Calculated properties

Compound; Symmetry; System; observed; Functional; Remark; Result
Ru4FeAl3; P4/mmm; -2.25% uniaxial strain along [001]; -; r²SCAN+SOC; -; "electronic density of states near the Fermi level (within about 0.4 eV) 0.618 states/eV per atom; highest spin moment of any atom 2.763 μB; maximum on-site orbital magnetic moment (absolute value) 0.054 μB"
InGa7Te3Se5; P3m1; -3% biaxial strain in the (0001) plane; -; HSE06+D3; -; "a-axis lattice constant 3.790 angstrom; unit-cell edge length c 34.04 angstrom; D_calc 5.413 g/cm³; average nearest-neighbor distance 2.500 angstrom; shortest bond length from Se to its first coordination sphere 2.467 angstrom; longest Se bond length in the first coordination shell 2.470 angstrom"
GeMoRu; P-6m2, #187; -; -; DFT-PBEsol; -; lowest zone-centre optic mode frequency (negative when imaginary) 98.56 cm-1
Ta3HfO8; Pmmm; -; -; DFT (r2SCAN); doubtful: the cells may differ in a second way, such as a distortion that only some of them made, so their differences needn't come from the stated change; electronic density of states near the Fermi level (within about 0.4 eV) 0.903 states/eV per atom
Ni8P2Sb; C2/m, #12; -; -; optPBE-vdW; -; cell volume per atom 12.4 Å^3/atom
Mg3Ti5; Cmmm, #65; -; -; DFT-PBEsol; -; "electronic density of states near the Fermi level (within about 0.2 eV) 1.486 states/eV per atom; isotropic shear modulus μ (Hill approximation) 34.43 GPa; VRH Young's modulus 90.58 GPa; polycrystalline Poisson's ratio ν (Hill average) 0.315; longitudinal sound speed in the polycrystalline material 5.948 km s⁻¹; transverse sound velocity vt of the polycrystalline aggregate 3.089 km s⁻¹"
PtSi4; Ccce, #68; at p = 5 GPa; -; DFT (r2SCAN); -; cell volume per atom 14.8 Å^3/atom
selenium trioxide; P-421c, #114; at p = 2 GPa; -; HSE06+D3(BJ); -; calculated band gap 4.29 eV
NiRhV2; P4/mmm, #123; -; -; HISS; -; calculated band gap 0.00 eV
Mn2Ni4PdPt; Pmmm, #47; -; -; hybrid DFT (HSE06); doubtful: it relaxed to a cell whose proportions differ from the given one's by over 8%; calculated band gap 0.00 eV
Ca2NPPb; P4/mmm, #123; -; -; DFT-PBEsol; -; electronic density of states near the Fermi level (within about 0.2 eV) 0.226 states/eV per atom
Al5Co2Ni2W; R3m, #160; -; -; DFT-PBEsol; -; cell volume per atom 12.3 Å^3/atom
CoFe2Pt3; Cmmm, #65; -; -; PET-OMat-S (machine-learned potential); -; lowest zone-centre optic mode frequency (negative when imaginary) 74.58 cm-1
AuNi2Sn2; P3m1, #156; -; -; rSCAN; -; electronic density of states near the Fermi level (within about 0.2 eV) 0.382 states/eV per atom
Fe2Pb3Rh8SnZn2; I4/mmm, #139; uniaxial ε_[001] = +1.6%, ε⊥ = 0; -; hybrid DFT (HSE06); -; calculated band gap 0.00 eV
Ga2N4ScY; Pmm2, #25; -; -; DFT-PBEsol; -; incompressibility 148 GPa
CdCu2Te4Ti; I-42m, #121; -; -; N12; doubtful; conduction-band effective mass 0.77 m_0
AsF3O4Sn3; R3, #146; -; -; vdW-DF-C09; doubtful: it includes the strain energy of another functional's geometry; enthalpy of formation -1.71 eV per atom
CoPd2Rh2; I4/mmm, #139; same cell size and shape as CoPt2Pd2; -; DFT (r2SCAN); -; "average nearest-neighbor distance 2.649 angstrom; ⟨d⟩ from the Rh site to its 12 NNs 2.712 angstrom"
AgCdS4TlZn; Ama2, #40; -; -; CAM-B3LYP; doubtful: it includes the strain energy of another functional's geometry; energy difference ΔE with respect to the I-4 ordered configuration 12.01 meV per atom
Co3FeNi2; P3m1, #156; -; -; DFT-PBEsol; -; magnetization M 1.40 μB/atom
C5Ca4FeNi2; C2/m, #12; -; -; DFT (LDA); not the ground state; magnetization M 0.14 μB/atom
Co3Fe2Ga; Cmmm, #65; -; -; DFT (r2SCAN); -; magnetization M 1.67 μB/atom
Ag3PO4; P-43m; -; Ag3PO4 (P-43n): density 6.37 g/cm³; DFT (r2SCAN); -; "D_calc 6.091 g/cm³; average nearest-neighbor distance 1.844 angstrom; a-axis lattice constant 4.850 angstrom; average distance from the O site to its first coordination shell 1.543 angstrom"
Ge4Rh; P3121, #152; -; Debye temperature 340 K (polycrystal, calorimetric, low-temperature specific heat); DFT (r2SCAN); -; "C44 60.42 GPa; polycrystalline Poisson's ratio ν (Hill average) 0.285; longitudinal sound speed in the polycrystalline material 4.927 km s⁻¹; transverse sound velocity vt of the polycrystalline aggregate 2.700 km s⁻¹; Debye temperature from elastic constants 345.5 K"
InPPd2Zr2; I-42d, #122; -; -; DFT-PBEsol; -; incompressibility 138 GPa
gold(III) chloride; P21/c, #14; (001) plane strained biaxially by +2.25%, remaining dimensions unchanged; -; evGW0@r²SCAN; -; "optical absorption threshold at 10 per micron 4.056 eV; R at 589 nm 11.74 %; refractive index at 589 nm 2.042; extinction coefficient k at 589 nm 0.000; refractive index at 193 nm 2.460; extinction coefficient k at 193 nm 1.475"
HfN4Ta3; C2/m, #12; -; -; DFT-PBEsol; -; cell volume per atom 10.9 Å^3/atom
GeO2S2Sr2; C2/m, #12; -; -; hybrid DFT (HSE06); -; calculated minimum direct energy gap 3.462 eV
FeIr3Ta4; I4/mmm, #139; same cell size and shape as Hf4FeIr3; -; DFT (r2SCAN); -; magnetization M 0.27 μB/atom
ZrGeSeTe3; Cmc21; -; -; PET-OMat-S+D3(BJ) (machine-learned potential); -; "isotropic shear modulus μ (Hill approximation) 21.24 GPa; VRH Young's modulus 52.48 GPa; polycrystalline Poisson's ratio ν (Hill average) 0.235"
AsRh4Zn3; I4/mmm, #139; -; -; DFT-PBEsol; -; "C33 287.2 GPa; C44 84.17 GPa; polycrystalline Poisson's ratio ν (Hill average) 0.327; longitudinal sound speed in the polycrystalline material 5.401 km s⁻¹; transverse sound velocity vt of the polycrystalline aggregate 2.740 km s⁻¹; Debye temperature from elastic constants 386.2 K"